vanadium disulfide in No. 205 by HSE06 hybrid DFT → computed band gap E_g 1.74 eV
TiCrC₂ in No. 166 by DFT-LDA (remark: doubtful: it includes the strain energy of another functional's geometry) → formation energy -0.42 eV per atom
Mo₃WS₈ in No. 44, under biaxial strain of -0.8% in the (010) plane by GFN1-xTB (tight binding) (remark: doubtful: it relaxed to a cell whose proportions differ from the given one's by over 8%) → volume per atom 17.3 Å^3/atom
ZrCuPb in P63/mmc, +2.4% biaxial strain in the (0001) plane by r2SCAN meta-GGA → density of states N(E) averaged over approximately E_F ± 0.2 eV 0.385 states/eV per atom
Sc₂CdO₄ in No. 160 by MACE-MPA-0 (machine-learned potential) → formation energy -2.89 eV per atom
Cu2O in Pn-3m, +3% uniaxial strain along [111] by DFT (PBEsol) → total energy per atom referenced to zero strain 0.425 meV/atom, uniaxial stress σ (positive in tension) 0.329 GPa
Ga₃P₂As in No. 9, (001) plane strained biaxially by -3%, remaining dimensions unchanged by DFT (PBE) (remark: doubtful) → CBM effective mass 0.25 m0
Ge₆SSe₂Te₃ in No. 12, at p = 6 GPa by PET-OMat-S (machine-learned potential) → volume per atom 22.3 Å^3/atom
W₂NbTaC₂N₂ in No. 25, under biaxial strain of +4.5% in the (001) plane by r2SCAN meta-GGA → density of states N(E) averaged over approximately E_F ± 0.2 eV 0.071 states/eV per atom, total energy per atom referenced to zero strain 104.0 meV/atom, mean in-plane normal stress in the tension-positive convention 32.28 GPa
cubic strontium titanium oxide in No. 221, under biaxial strain of -1% in the (001) plane by DFT (PBE) (remark: without LO-TO splitting) → ω_max(Γ) 530 cm^-1 [experimental value: unstrained SrTiO3 (cubic perovskite, Pm-3m): highest zone-centre phonon = 546 cm⁻¹ (earlier experimental reports)]
NbTi₃O₈ in No. 10 by r2SCAN meta-GGA → volume per atom 10.8 Å^3/atom
L12 Pd₃Ti by DFT (PBE) → density 10.10 g cm⁻³, mean nearest-neighbour distance 2.774 Å, length of lattice vector a 3.923 Å, mean distance d_avg of the 12 nearest atoms from the Pd site 2.774 Å [experimental value: a = 3.82 Å (diffraction)]
GdLaSi4 in I-4m2 by DFT-LDA → density of states N(E) averaged over approximately E_F ± 0.2 eV 0.608 states/eV per atom, spin polarization near the Fermi level -14.57 %, maximum local spin moment 6.842 μ_B
CdAg₂GeSe₄ in No. 39 by PBE+D3(BJ) → volume per atom 26.4 Å^3/atom
PZT 50/50 in No. 25, under biaxial strain of +0.5% in the (001) plane by r2SCAN meta-GGA → length of lattice vector a 4.052 Å, b 8.019 Å, unit-cell edge length c 4.262 Å, density 7.788 g cm⁻³, mean nearest-neighbour distance 2.043 Å, shortest O–neighbor distance in the first coordination shell 1.764 Å
cubic BZO, at p = 5 GPa by DFT (PBE) → volume per atom 14.8 Å^3/atom [experimental value: BaZrO3 (Pm-3m) at ambient pressure: volume = 14.73 Å³/atom (diffraction)]
Ba₄KP₃O in No. 140 by SevenNet-0 (machine-learned potential) → formation energy -1.29 eV per atom
In₂Ba₃O₃S₃ in No. 44 by DFT (PBEsol) → formation energy -1.73 eV per atom
LuYO3 in P3m1, at 10 GPa by DFT (PBEsol) → CBM effective mass 0.80 m0
zinc blende indium(III) antimonide in No. 216 by MACE-MPA-0+D3(BJ) (machine-learned potential) → B_0 45 GPa [experimental value: bulk modulus = 47 GPa (zincblende)]
Ca2SrZr3O9 in P4/mmm by rigid-ion Morse (force field) (remark: without LO-TO splitting) → ω_max(Γ) 929 cm^-1
NbTaLi₂O₆ in No. 146, (0001) plane strained biaxially by +1.6%, remaining dimensions unchanged by PBEsol0 → computed band gap E_g 5.66 eV
Ti₂GeSi₃ in No. 21 by DFT (PBEsol) (remark: doubtful: the average over energy may be far from the value at the Fermi level itself, and can even change the other way) → density of states N(E) averaged over approximately E_F ± 0.4 eV 0.356 states/eV per atom
KLiTa2O6 in R3, +1.5% biaxial strain in the (0001) plane by r2SCAN meta-GGA → computed band gap E_g 3.20 eV